DFT results

In experiments on unstrained V2MoO8 (Cmm2), the volume is 13.18 Å³/atom (diffraction). With PBEsol, we obtain for V2MoO8 [Cmm2] (+2% uniaxial strain along [001]) a V/N of 13.1 A^3/atom.

Calculations on Sc₂SbSe [P6̄m2] with PBEsol yield a room-temperature resistivity of 28.5 μΩ cm.

Calculations on Sc₃Ir₂In [P4/mmm] with PBEsol yield a ρλ perpendicular to the c-axis of 24.01 10⁻¹⁶ Ω m², a product of resistivity and electron mean free path along the c direction of 11.91 10⁻¹⁶ Ω m², a Hill-averaged Poisson ratio of 0.295, a longitudinal wave velocity of the polycrystalline aggregate of 4.285 km s⁻¹, a transverse sound velocity vt of the polycrystalline aggregate of 2.312 km s⁻¹ and a θD^el of 292.4 K.

Calculations on Ga₂At₃ [I4₁/amd] with PET-MAD-S 1.6 (machine-learned potential) yield a stiffness matrix element C11 of 40.81 GPa, a stiffness matrix element C12 of 14.71 GPa, a stiffness matrix element C13 of 13.19 GPa, a stiffness matrix element C33 of 38.06 GPa and a stiffness matrix element C44 of -15.67 GPa.

With PBEsol, we obtain for Pb₂Ge₂PAs₃ [C2] (cell parameters taken from Cd₂Ge₂PAs₃) an average nearest-neighbor distance of 2.503 Å and a mean bond length between the Pb site and its 4 nearest neighbours of 2.961 Å.

With PET-MAD-S 1.6 (machine-learned potential), we obtain for Cs₃SbF₆ [R3] a formation enthalpy of -2.82 eV per atom.

Calculations on Ba₂SrCu₃O₆ [C2/m] (biaxial ε∥ = +1.6%, (100) plane) with PBEsol (remark: doubtful: the average over energy may be far from the value at the Fermi level itself, and can even change the other way) yield a DOS within ~0.4 eV of EF of 0.315 states/eV per atom.

With HSE06, we obtain for pyrochlore scandium disilicate (at 4 GPa) (remark: without LO-TO splitting) an ω_max(Γ) of 905 cm⁻¹.

With r²SCAN+rVV10, we obtain for PtNiCuAl₃ [P3m1] (-2.4% strain applied along the [11̄00] axis) a DOS within ~0.2 eV of EF of 0.243 states/eV per atom and a uniaxial stress σ (positive in tension) of -4.620 GPa.

Calculations on ZrNbAs₂ [P6₃mc] with r²SCAN+D3(BJ) yield a formation enthalpy of -0.95 eV per atom.

Calculations on BaLaSi₂ [Cmcm] with PBEsol yield a DOS within ~0.2 eV of EF of 0.704 states/eV per atom.

With r²SCAN, we obtain for NiMoO₃ [R3̄] (biaxial ε∥ = +1%, (0001) plane) a (0001) out-of-plane strain of -0.922 %.

With r²SCAN, we obtain for NbRuIrCo [Pmmm] (biaxial ε∥ = -1.6%, (001) plane) an a-axis length of 3.703 Å, a b lattice parameter of 3.732 Å, a unit-cell parameter c of 3.912 Å, a density ρ of 13.67 g/cm³, an average nearest-neighbor distance of 2.629 Å and a minimum distance from Nb to its nearest neighbors of 2.629 Å.

Calculations on Pt₃TeS₅ [Cm] (ε = +3% along [010], all other strain components zero) with r²SCAN yield a DOS within ~0.2 eV of EF of 0.074 states/eV per atom.

With PBEsol, we obtain for Ba₂Nb₂O₇ [C2/m] (at 12 GPa) a V/N of 13.8 A^3/atom.

In the lab, unstrained TiO2 (I41/amd) shows a volume of 12.01 Å³/atom (diffraction). Calculations on anatase titanium dioxide [I4₁/amd] (biaxial ε∥ = -0.8%, (001) plane) with Buckingham (force field) yield a V/N of 11.2 A^3/atom.

Calculations on In₇N₂P₄As [R3m] (-2.25% strain applied along the [112̄0] axis) with r²SCAN yield a V/N of 22.8 A^3/atom.

Calculations on Ru2Si3 [I4/mmm] with PBEsol yield a formation enthalpy of -0.45 eV per atom.

Calculations on Ba₂MgCdPt₄In₂ [C222] with HSE06 yield a longitudinal wave velocity of the polycrystalline aggregate of 3.207 km s⁻¹, a transverse sound velocity vt of the polycrystalline aggregate of 1.434 km s⁻¹ and a θD^el of 167.4 K.

Calculations on Cu₃VS₃Se [R3m] with r²SCAN+rVV10 yield a theoretical smallest valence-to-conduction band gap at the same k-point of 1.477 eV.

With PBEsol, we obtain for Sc₂Hf₂O₇ [C2/m] a formation enthalpy of -3.43 eV per atom.

Calculations on Hf₃P₄ [R3̄m] with PBEsol yield a V/N of 17.2 A^3/atom.

With PET-MAD-S 1.6 (machine-learned potential), we obtain for PdAg2I6 [P-31m] a V/N of 31.9 A^3/atom.

Calculations on RhGaS [Pmn2₁] (-1% strain applied along the [010] axis) with PET-MAD-S 1.6 (machine-learned potential) (remark: without LO-TO splitting) yield an ω_max(Γ) of 386 cm⁻¹.